Calculated properties

r²SCAN gives the neutral point defect $\mathrm{Vac_{Zr}}$ in ZrO$_{2}$ (space group Pnma) (24-atom host supercell) a computed maximum gap around the Fermi energy of 2.978 eV and a computed energy gap between occupied and unoccupied states of 0.945 eV. As measured, undoped ZrO2 (phase not stated) has a band gap of 5.8 eV.
DFT-LDA predicts that a (001)-oriented CaO surface (film thickness 14.5 Å) has an ionization energy of 4.38 eV.
GGA-PBE predicts that a (11$\bar{2}$0)-oriented PbSnSTe surface (space group R3m) (film thickness 4.4 Å) has a γ$_{surf}$ of 0.13 J m-2.
GGA-PBE predicts that a (311)-oriented Cu surface (film thickness 10.8 Å) has a work function φ of 4.07 eV. Experiment gives it a work function of 4.42 eV ((311) face).
r²SCAN predicts that a (100)-oriented PdNiGe$_{2}$ surface (space group Pmn2$_{1}$) (film thickness 7.0 Å) has a γ$_{surf}$ of 1.36 J m-2.
r²SCAN gives SnGe$_{2}$O$_{6}$ (space group C2) a lattice parameter a of 9.162 Å, a lattice constant b of 4.933 Å, a unit-cell edge length c of 5.856 Å, a D$_{calc}$ of 4.517 g cm⁻³, an average nearest-neighbor distance of 1.769 Å and a cell angle beta (conventional cell) of 90.03 degrees.
rSCAN predicts that SrZrNb2O8 (space group C2) has a computed energy band gap of 3.51 eV.
SCAN gives Ag3ClF2 (space group I4/mmm) (remark: doubtful: it includes the strain energy of another functional's geometry) an E$_{mix}$ (ref. AgF and AgCl, both Fm$\bar{3}$m) of 15.64 meV atom⁻¹.
GGA-PBE gives Hf$_{4}$PtCd (space group C2/m) a shortest interatomic distance of 2.904 Å.
GGA-PBE predicts that GeCu$_{2}$O$_{4}$ (space group I$\bar{4}$2m) has an incompressibility of 88 GPa.
r2SCAN+rVV10 predicts that a (100)-oriented Ga$_{2}$NAs surface (space group Pmn2$_{1}$) (film thickness 7.1 Å) has an ionization energy of 5.50 eV.
GGA-PBEsol predicts that GaAlAs$_{2}$ (space group Cm) has a volume per atom of 22.8 A^3/atom.
GGA-PBEsol gives Ni$_{3}$Sn$_{2}$Sb$_{2}$ (space group C2/m) a volume per atom of 17.8 A^3/atom.
revTPSS predicts that Pd5InP (space group P4/mmm) has a DOS within ~0.4 eV of E$_{F}$ of 0.214 states/eV per atom.
GGA-PBE predicts that ZrSi$_{2}$ (space group Cmcm) (remark: doubtful: it includes the strain energy of another functional's geometry) has a formation enthalpy of -0.67 eV per atom. Measurements on it find a formation enthalpy of -159 kJ/mol (C49, 298 K).
GGA-PBEsol gives ZrSn2GeO8 (space group I-4) (remark: doubtful) a directional harmonic mean hole mass ⟨1/m$_{h}$*⟩⁻¹ of 2.801 m_e.
GGA-PBEsol gives the (001) surface of MnS2 (space group Fd-3m) (7.0 Å film) a γ$_{surf}$ of 0.61 J m-2.
rev-vdW-DF2 predicts that IrCuAl$_{2}$ (space group Cmme) (remark: doubtful: it includes the strain energy of another functional's geometry) has a formation enthalpy of -0.63 eV per atom.
GGA-PBEsol predicts that the neutral point defect $\mathrm{O_{i}}$ in Hf$_{2}$TiC$_{3}$ (space group P$\bar{3}$m1) (supercell size: 24 atoms, reference: pure elements) has a defect formation enthalpy ΔH$_{f}$ of 1.06 eV.
GGA-PBEsol predicts that BaSr$_{4}$Ta$_{2}$Nb$_{2}$O$_{15}$ (space group P3m1) has a highest Γ-point phonon frequency of the simulation cell of 877.1 1/cm.
GGA-PBEsol predicts that a (001)-oriented alpha-cristobalite SiO$_{2}$ surface (film thickness 5.3 Å) has a conduction band minimum below the vacuum level of 4.32 eV. In the lab, SiO2 (phase not stated) shows an electron affinity of 0.9 eV.
MACE-MPA-0 (machine-learned potential) gives the (110) surface of MnP-type NiSi (space group Pnma) (8.4 Å film) a γ$_{surf}$ of 1.86 J m-2.
DFT-LDA gives a (11$\bar{2}$0)-oriented Ge$_{2}$SiC surface (space group R3m) (film thickness 7.1 Å) a DOS within ~0.2 eV of E$_{F}$ of 0.233 states/eV per atom.
PBE+D3(BJ) predicts that a two-dimensional (2D) nanosheet of ZrSnS$_{4}$ (space group P2/m) (2 monolayers) has a conduction band minimum below the vacuum level of 6.33 eV.
BLYP+D3 predicts that a (100)-oriented GaAl$_{4}$P$_{5}$ surface (space group I$\bar{4}$m2) (film thickness 5.8 Å) (remark: doubtful: it includes the strain energy of another functional's geometry) has a γ$_{surf}$ of 1.14 J m-2.
GGA-PBEsol gives the point defect $\mathrm{As_{Sb}}$ in GaSb (1 out of 16) a computed energy gap between occupied and unoccupied states of 0.000 eV.
DFT-LDA gives Ag$_{6}$GaSn (space group P$\bar{6}$m2) a DOS within ~0.4 eV of E$_{F}$ of 0.304 states/eV per atom.
GGA-PBEsol predicts that Cu3Au-type NiPt$_{3}$ has a DOS within ~0.4 eV of E$_{F}$ of 1.450 states/eV per atom, a spin polarisation near the Fermi level of -28.67 % and a largest on-site spin moment of 0.687 μ_B.
r2SCAN+SOC gives a (010)-oriented NbW surface (space group Cmmm) (film thickness 11.3 Å) a DOS within ~0.2 eV of E$_{F}$ of 0.762 states/eV per atom.
DFT-LDA gives a two-dimensional (2D) nanosheet of orthorhombic SnSe (space group Pnma) (2 monolayers) a computed E$_{g}$ (direct) of 0.996 eV. Experiment gives bulk SnSe (orthorhombic layered Pmcn, Pnma) a smallest direct gap of 1.05 eV (300 K, polarised white-light reflection/transmission).
GGA-PBE predicts that the neutral point defect $\mathrm{In_{As}}$ (next to 1 Al and 3 In) in In$_{3}$AlP$_{2}$As$_{2}$ (space group R3m) (32-atom host supercell) (remark: doubtful) has a net spin magnetisation per cell of 0.185 μ_B and a largest on-site spin moment of 0.027 μ_B.
GGA-PBEsol predicts that orthorhombic perovskite CaTiO$_{3}$ has a lattice parameter a of 5.440 Å, a lattice constant b of 7.595 Å, a unit-cell edge length c of 5.338 Å, a D$_{calc}$ of 4.094 g cm⁻³, an average nearest-neighbor distance of 2.025 Å and a shortest interatomic distance of 1.948 Å. In experiments on it, a = 5.38, b = 5.443, c = 7.641 Å (orthorhombic GdFeO3-type perovskite, single crystal, 300 K, Pbnm setting, single-crystal X-ray diffraction, on the paper's own axes) and the density is 4.1 g/cm³ (293 K).